With r2SCAN meta-GGA, we obtain for BaMgAg2As2O8 (space group P-3) (on the lattice of BaMgAg2V2O8) an electron effective mass of 0.36 m0.
Calculations on Co4 Pd3 Pt2 (space group C2/m, monoclinic) with DFT (PBEsol) yield a crystallographic density Dx of 13.35 g/cm^3, a mean nearest-neighbor separation of 2.539 Å, a lattice parameter a of 11.20 Å, a b-axis length of 3.712 Å, a length of lattice vector c of 5.969 Å and a conventional unit cell angle β of 108.7 degrees.
With r2SCAN meta-GGA, we obtain for Mg2Rh2Ga3 (space group C2/m) a crystallographic density Dx of 6.633 g/cm^3, a mean nearest-neighbor separation of 2.553 Å, a lattice parameter a of 9.489 Å, a b-axis length of 3.791 Å, a length of lattice vector c of 6.916 Å and a conventional unit cell angle β of 111.1 degrees.
With MACE-MPA-0 (machine-learned potential), we obtain for Co2 Cu3 Zr3 (space group P6̄2m, hexagonal) a min. optical phonon freq. at Γ (imag. as negative) of 106.0 cm⁻¹.
With r2SCAN meta-GGA, we obtain for C3 Cr2 Lu2 (space group C2/m, monoclinic) (biaxially strained by +1.6% in the (100) plane) a distance from lutetium to the furthest atom in its first coordination sphere of 2.576 Å and an ε⊥ (normal to the (100) plane) of -1.677 %.
Calculations on Ruddlesden-Popper Sr2SnO4 (space group I4/mmm) (at 3 GPa) with vdW-DF-cx yield a computed minimum direct band gap of 2.988 eV. In the lab, Sr2SnO4 (Cmce) at ambient pressure shows an optical gap of 4.6 eV (roughly, at an unstated temperature, by optical absorption).
With MS1, we obtain for Ga5 Rh1 U1 (space group P4/mmm, tetragonal) (+1.6% uniaxial strain parallel to [100]) a mean density of states in a window of roughly ±0.2 eV centred on EF of 0.583 states/eV per atom.
With M11-L, we obtain for Hg1 S2 Ti1 (space group R3̄m, rhombohedral) a mean density of states in a window of roughly ±0.2 eV centred on EF of 0.460 states/eV per atom and a mean Fermi velocity ⟨vF⟩ of 2.734 10⁵ m/s.
With r2SCAN+D3(BJ), we obtain for F4 Sn1 (space group I4̄3m, cubic) (remark: doubtful: two programs disagree under rev-vdW-DF2) a computed minimum direct band gap of 2.887 eV.
With r2SCAN meta-GGA, we obtain for Ag1 Ir2 Zn5 (space group I4/mmm, tetragonal) a mean density of states in a window of roughly ±0.2 eV centred on EF of 0.372 states/eV per atom.
Calculations on TiInF6 (space group R-3m) with DFT (PBEsol) (remark: doubtful) yield a mean density of states in a window of roughly ±0.2 eV centred on EF of 0.316 states/eV per atom and a largest single-site spin moment (m_max) of 0.216 μB.
Calculations on Cr6 Fe7 (space group R3̄m, rhombohedral) (biaxially strained by +1% in the (0001) plane) with SevenNet-0 (machine-learned potential) yield a V/N of 11.5 Å3/atom.
Calculations on Cd1 O8 Zn7 (space group P3m1, trigonal) with DFT (PBEsol) yield a computed minimum direct band gap of 0.154 eV.
Calculations on Ag4 Sc5 Tl1 (space group P4/mmm, tetragonal) with DFT (PBEsol) (remark: doubtful: the average over energy may be far from the value at the Fermi level itself, and can even change the other way) yield a mean density of states in a window of roughly ±0.2 eV centred on EF of 0.896 states/eV per atom.
Calculations on Al1 Cu2 Ta1 (space group P6₃/mmc, hexagonal) with SOGGA yield an E_form of -0.04 eV atom⁻¹.
With MACE-MPA-0 (machine-learned potential), we obtain for C4 Ge5 Si5 (space group R3m, rhombohedral) a min. optical phonon freq. at Γ (imag. as negative) of 43.02 cm⁻¹.